Calculations on a (11-20) slab of Li2N2U (P-3m1) (3.4 Å film) with HSE06 yield a maximum atom-resolved spin moment of 1.257 Bohr magnetons.
Calculations on the (110) surface of NiBi2 (Pa-3) (6.9 Å film) with PBEsol yield a N(E) within ~0.4 eV of E_F of 0.527 states/eV per atom.
Calculations on a (100) slab of LaSeSn (P4/nmm) (12.5 Å film) with LDA yield a vacuum work function of 4.1 eV.
Calculations on the (110) surface of BaYAgSe3 (Cmcm) (8.1 Å film) with HSE06 yield an ionisation energy of 5.2 eV.
In the lab, BeCu (Pm-3m) shows a volume of 9.82 Å³/atom (diffraction). With PET-OMAD-S (machine-learned potential), we obtain for BeCu (Pm-3m) an atomic volume of 9 Å³ per atom.
With HISS, we obtain for a (100) slab of BaBiLi (P4/nmm) (10.0 Å film) an ionisation energy of 3.3 eV.
Calculations on neutral antisite Y on the Ca sublattice (Y(Ca)) in CaSc2Se4Y (P2/m) (32-atom cell) with LDA yield a N(E) within ~0.4 eV of E_F of 0.533 states/eV per atom.
Calculations on a (001) slab of Ga2PtZr (Pnma) (14.8 Å film) with PBEsol yield a N(E) within ~0.2 eV of E_F of 0.449 states/eV per atom.